Calculated properties

In3GaP2As2 (P-4m2), +4.5% shear strain between [100] and [001] | PET-MAD-S 1.6 (machine-learned potential) | strain energy 6.810 meV/atom | σ_shear 1.901 GPa
HfSrO3 (P4/mbm, tetragonal) | SevenNet-l3i5 (machine-learned potential) | average volume per atom 14.0 Å³/atom
ZnMgO2 (C2/m, monoclinic), under uniaxial strain of -3.6% in the [100] direction, other dimensions fixed | PBE+D3 | calculated band gap Eg 2.32 eV [experiment: ZnMgO2 (alloy, P63mc): band gap = 4.5 eV (film)]
Al2S3 (R-3c), +3% biaxial strain in the (0001) plane | HSE06@PBE | calculated band gap Eg 3.39 eV [experiment: unstrained Al2S3 (P61): band gap = 4.1 eV]
TiZrBa2O6 (P4/mmm, tetragonal) | LDA (remark: doubtful) | hole eff. mass (directional harmonic avg.) 1.251 mₑ
CoMnNa2As2 (P-4m2, tetragonal), -1.6% (110) biaxial strain | PBEsol (remark: doubtful) | DOS near EF (about ±0.2 eV) 0.665 states/eV per atom | spin polarisation of the electronic states near the Fermi level -12.50 % | largest atomic spin magnetic moment 2.227 μB | strain energy 3.277 meV/atom | average of the two in-plane principal stresses (tension taken as positive) -1.866 GPa
beta-AlNi, -2.4% strain applied along the [001] axis | r2SCAN | DOS near EF (about ±0.2 eV) 0.399 states/eV per atom | mean Fermi velocity ⟨vF⟩ 7.571 10⁵ m/s | σ (uniaxial, tension positive) -2.205 GPa
TiS2 (P-3m1, trigonal) | PBE+D3(BJ) | lowest zone-center optical phonon frequency (negative if imaginary) 165.4 cm⁻¹
CuNdLaO4 (I4mm, tetragonal), -1.6% strain applied along the [110] axis | PBE | lattice parameter a 3.960 angstrom | lattice parameter c 12.35 angstrom | mass density 7.047 g/cm3 | average nearest-neighbour interatomic distance 2.184 angstrom | shortest Cu–neighbor distance in the first coordination shell 1.980 angstrom | longest Cu bond length in the first coordination shell 1.980 angstrom
Mo3SiC4 (P-43m, cubic) | LDA | DOS near EF (about ±0.2 eV) 0.684 states/eV per atom
MnAl (Pm-3m, cubic) | SCAN (remark: not the ground state; doubtful: it includes the strain energy of another functional's geometry) | heat of formation -0.11 eV per atom [experiment: MnAl (phase not stated): formation enthalpy = -43.4 kJ/mol]
Hg4S2SeTe (P3m1, trigonal), -1% (11-20) biaxial strain | Stillinger-Weber (force field) | average volume per atom 27.5 Å³/atom
VTiHf2O8 (Cm, monoclinic), -2.25% strain applied along the [001] axis | PBE+U | magnetic moment per atom 0.08 Bohr magnetons per atom
TiSi3O8 (P3, trigonal) | SevenNet-l3i5 (machine-learned potential) | average volume per atom 18.0 Å³/atom
SnCu2Ag (Fm-3m, cubic), +4.5% (111) biaxial strain | PBE+D3(BJ) (remark: doubtful) | mean Fermi velocity ⟨vF⟩ 10.37 10⁵ m/s
hcp Li (P63/mmc, hexagonal), -2% strain applied along the [11-20] axis | AM05 | DOS near EF (about ±0.2 eV) 0.489 states/eV per atom | mean Fermi velocity ⟨vF⟩ 7.651 10⁵ m/s
Zn3SnS4 (Pm, monoclinic) | PBE0@PBE | calculated minimum direct band gap 3.493 eV
Zn2Hg2CdTe5 (Imm2, orthorhombic) | PET-OMAD-S+D3(BJ) (machine-learned potential) (remark: without LO-TO splitting) | highest-frequency Γ mode without LO–TO splitting 191 cm⁻¹
WZ InP, +4.5% shear deformation between [11-20] and [1-100] | GFN1-xTB (tight binding) (remark: without LO-TO splitting) | highest-frequency Γ mode without LO–TO splitting 337 cm⁻¹ [experiment: unstrained InP (zinc blende (B3), F-43m): highest zone-centre phonon = 306.9 cm⁻¹ (confocal micro-Raman)]
NbRuO4 (Cmmm, orthorhombic), +2% (001) biaxial strain | r2SCAN | DOS near EF (about ±0.2 eV) 0.373 states/eV per atom | spin polarisation of the electronic states near the Fermi level -65.97 % | largest atomic spin magnetic moment 1.030 μB
NiNaTlF4 (I4mm, tetragonal) | vdW-DF-cx | magnetic moment per atom 0.29 Bohr magnetons per atom
SnCdO2 (P21/m, monoclinic), pressurized to 12 GPa | HSE06@PBE | calculated minimum direct band gap 0.998 eV
NbSnLaKO6 (F-43m, cubic), pressurized to 2.5 GPa | PET-OMat-S (machine-learned potential) | average volume per atom 13.6 Å³/atom
Ni7Pt5Fe4 (P-4m2, tetragonal) | MACE-MPA-0 (machine-learned potential) | heat of formation -0.18 eV per atom
Sn3Si5 (Cm, monoclinic), -3.6% strain applied along the [100] axis | LDA (remark: doubtful) | DOS near EF (about ±0.4 eV) 0.124 states/eV per atom
AlMoCoTi (F-43m, cubic) | PET-OMat-S (machine-learned potential) | lowest zone-center optical phonon frequency (negative if imaginary) 108.0 cm⁻¹
MgZn4SSe4 (Imm2), on the lattice of MgCd4SSe4 | PBEsol | average nearest-neighbour interatomic distance 2.579 angstrom | ⟨d⟩ from the Zn site to its 4 NNs 2.585 angstrom
hexagonal Gd2O3 (P-3m1), -1.5% uniaxial strain along [1-100] | r2SCAN | magnetic moment per atom 2.80 Bohr magnetons per atom
La2NiO4 (Fmmm) | MACE-MPA-0 (machine-learned potential) | average volume per atom 13.6 Å³/atom [experiment: La2NiO4 (Cmce): volume = 13.44 Å³/atom (diffraction)]
GeSiO4 (P-6m2, hexagonal) | SevenNet-0+D3(BJ) (machine-learned potential) | average volume per atom 19.0 Å³/atom
Pt4Si3Ge (Pm, monoclinic), -3% (001) biaxial strain | r2SCAN | DOS near EF (about ±0.2 eV) 0.228 states/eV per atom | strain energy 25.44 meV/atom | average of the two in-plane principal stresses (tension taken as positive) -8.943 GPa
Sn3SiGe4 (P3m1, trigonal), +1.5% biaxial strain in (0001), no Poisson relaxation | PBE | average nearest-neighbour interatomic distance 2.609 angstrom | shortest Sn–neighbor distance in the first coordination shell 2.630 angstrom | longest Sn bond length in the first coordination shell 2.726 angstrom